DFT results

Cu2 Rb1 S4 V1 (space group #40) by RPBE => energy of formation -0.8 eV/atom
zircon-type ScPO4 by PBEsol (remark: without LO-TO splitting) => top optical phonon 1060 cm-1
Cu1 In3 K2 Se6 (space group #15) by PBE => volume 31 Å³/atom; vs experiment: volume = 28.88 Å³/atom (293 K, diffraction)
delafossite LaCuO2 (space group R-3m) by AM05 => volume 18 Å³/atom; vs experiment: volume = 18.10 Å³/atom (diffraction)
AlB2-type ZrB2 (space group P6/mmm) by rVV10 => isotropic shear modulus 225 GPa, isotropic Young's modulus 511 GPa, isotropic Poisson's ratio 0.137, elastic constant C11 551 GPa, elastic constant C12 58.4 GPa, elastic constant C13 122 GPa; vs experiment: shear modulus = 225 GPa (298 K, common value for TiB2, ZrB2 and HfB2), Young's modulus = 503 GPa (297 K), Poisson's ratio = 0.14 (298 K), C11 = 567.8 GPa (single crystal, 300 K), C12 = 56.9 GPa (single crystal, 300 K), C13 = 120.5 GPa (single crystal, 300 K)
Cs1 Te3 Tm1 Zn1 (space group #63), using the r2SCAN-rVV10 relaxed structure by r2SCAN0 (remark: 4f levels left out) => calculated least direct gap 3.01 eV
trirutile CoSb2O6 by vdW-DF2 => volume 12 Å³/atom; vs experiment: volume = 11.14 Å³/atom (diffraction)
rutile-type CrO2 by r2SCAN => volume 9 Å³/atom; vs experiment: volume = 9.50 Å³/atom (diffraction)
Au2 Tm1 (space group #139) by PBEsol => volume 19 Å³/atom; vs experiment: volume = 19.69 Å³/atom (diffraction)
L21 Ni2NbAl by PBE+D3 => net moment 0.0 μB/atom
2H-SnS2 by rev-vdW-DF2 => elastic constant C33 27.7 GPa, elastic constant C44 9.6 GPa, elastic constant C66 44.5 GPa; vs experiment: C33 = 39 GPa (2H (also labelled 1T), trigonal berndtite, single crystal, 295 K, rho*v_L^2 from time-domain Brillouin scattering velocity)
skutterudite CoAs3 by r2SCAN => volume 17 Å³/atom; vs experiment: volume = 17.26 Å³/atom (diffraction)
α-Zr (space group P63/mmc) by LDA => bulk modulus 104 GPa; vs experiment: bulk modulus = 91.1 GPa
AlB2-type VB2 (space group #191) by HSE06+D3 => lattice constant a 2.945 Å, lattice constant c 2.936 Å; vs experiment: a = 2.997, c = 3.056 Å (powder, 300 K, X-ray diffraction)
half-Heusler TiCoSn by r2SCAN+D4 => lattice constant a 5.916 Å; vs experiment: a = 6.009 Å (diffraction)
Ba2 Hg1 S5 (space group #62) by vdW-DF3-opt2 => energy of formation -1.3 eV/atom
Cs1 O8 Te3 Y1 (space group #148), geometry optimized with r2SCAN by QSGW => calculated least direct gap 6.44 eV
CdCr2Se4 spinel, geometry optimized with r2SCAN by r2SCAN with its own U and V => spin moment of Cr 3.32 μB
I4 S1 Tl6 (space group #128) by B3LYP (remark: it relaxed far from the starting structure) => calculated least direct gap 3.07 eV; vs experiment: band gap = 2.04 eV (direct)
pyrite-type RuS2 (space group #205) by B3LYP => energy of formation -0.7 eV/atom; vs experiment: formation enthalpy = -205.9 kJ/mol (298 K)
tetragonal Na3PS4 by OFR2 (remark: without LO-TO splitting) => top optical phonon 545 cm-1; vs experiment: highest zone-centre phonon = 570 cm⁻¹ (powder, 100 K, Raman)
Cs2 Ge3 Mg1 Se8 (space group #19) by revPBE+D3 => volume 30 Å³/atom; vs experiment: volume = 30.95 Å³/atom (293 K, diffraction)
KTaO3 (space group Pm-3m) by HSEsol => volume 12 Å³/atom; vs experiment: volume = 12.69 Å³/atom (298 K, diffraction)
fluorite ThO2 by PBEsol => lattice constant a 5.557 Å; vs experiment: a = 5.595 Å (thorianite, fluorite type)